- SiSn2 in P-3, no. 147: DFT (r2SCAN) magnetic moment 0.00 Bohr magnetons per atom
- Ca5O6Zn in C2/m, no. 12: DFT (r2SCAN) shear modulus G 70 GPa, modulus of elasticity in tension 176 GPa
- Pd8Si in Cmcm, no. 63: DFT (r2SCAN) volume 14.7 Å³/atom
- GePdS3 in Pbam, no. 55, start: r²SCAN: GW (G0W0 from r2SCAN) computed electronic band gap 2.46 eV
- GaGeSb in P-3m1, no. 164: r2SCAN+rVV10 density ρ 5.49 g/cm³, energy relative to competing phases 83 meV atom⁻¹, cohesive energy (E_coh) 3.35 eV per atom, D(EF) 0.05 per eV per atom
- GaV4S8 in F-43m, (100) surface: DFT-PBEsol E_vac − EF 5.18 eV
- Ni16CoFe6Si7O40 in Imm2: hybrid DFT (HSE06) computed lowest direct bandgap 2.50 eV
- CoFe2O4 in Imma, no. 74: r2SCAN+U density ρ 5.26 g/cm³, energy relative to competing phases -31 meV atom⁻¹ [observed: CoFe2O4 (Fd-3m): density = 5300 kg/m³ (literature input to plate model)]
- Al4Ru3O12 in P21/c: DFT (r2SCAN) volume 9.4 Å³/atom
- B2W in Cmcm, no. 63: DFT-PBEsol volume 9.3 Å³/atom [observed: B2W (P6/mmm): volume = 8.03 Å³/atom (diffraction)]
- F2MgMn2Na2P2 in I4/mmm, no. 139: HSEsol computed lowest direct bandgap 1.87 eV, density ρ 3.44 g/cm³, energy relative to competing phases 22 meV atom⁻¹
- O2Sc2Sr in P4/mmm, no. 123: DFT (r2SCAN) maximum local magnetic moment 0.11 Bohr magnetons, magnetic polarization J 0.00 T, magnitude of the spin polarisation P at the Fermi energy 0.00 %
- MgMoO6Y2 in P21/c, no. 14: DFT (r2SCAN) shear modulus G 77 GPa, modulus of elasticity in tension 201 GPa
- LiAgAl2Te4 in Pc: r2SCAN+rVV10 bulk modulus B0 39 GPa
- BiAl3Te6 in P21/c: r2SCAN+rVV10 computed electronic band gap 1.99 eV
- GaSi5 in P-3m1, no. 164: PET-MAD, harmonic, on a structure that the potential relaxed and DFT didn't frequency of the softest zone-centre optic mode with a machine-learning interatomic potential (negative when imaginary) 11 cm-1, ML-potential frequency of the top Gamma-point phonon excluding the LO shift 510 cm-1, lowest phonon frequency at cell-doubling wavevectors from a machine-learning potential (negative if imaginary) 6 cm-1, largest imaginary phonon frequency from a machine-learning potential (given as negative, 0 if none) 0 cm-1, phonon ω_max (MLIP) 510 cm-1, first moment of the normalised phonon DOS from a machine-learned potential 296 cm-1